We ran GGA-PBEsol on ordered Ga0.2Al0.8N (I4/m, no. 87) (+1% uniaxial deformation along [001]) and found that its computed smallest direct gap is 3.654 eV.
We ran r²SCAN0 on Ga3P2As (P3m1, no. 156) ((0001) in-plane biaxial strain of -3%) and found that its computed smallest direct gap is 3.251 eV.
When c-BN is calculated with PBE0-1/3, the computed smallest direct gap is 12.17 eV. Measurements on BN (hexagonal (layered), P63/mmc) find a smallest direct gap of 6.42 eV (film, 300 K, photocurrent excitation spectroscopy).
When GeClBr (C2/m, no. 12) is calculated with rVV10 (remark: doubtful: it relaxed to a cell whose proportions differ from the given one's by over 8%), the computed smallest direct gap is 2.256 eV.
When Al3AsSb2 (I-4m2, no. 119) (+3% uniaxial deformation along [001]) is calculated with GGA-PBEsol, the computed smallest direct gap is 0.805 eV.
When TiSnTe4 (I-4, no. 82) is calculated with HSE06, the computed smallest direct gap is 1.042 eV.
We ran HSE06 on GaAl2Sb3 (P3m1, no. 156) (under 4 GPa pressure) and found that its computed smallest direct gap is 1.503 eV.
We ran GGA-PBEsol on B2NP (P-4m2) (+2% biaxial strain in the (001) plane) and found that its computed smallest direct gap is 0.291 eV.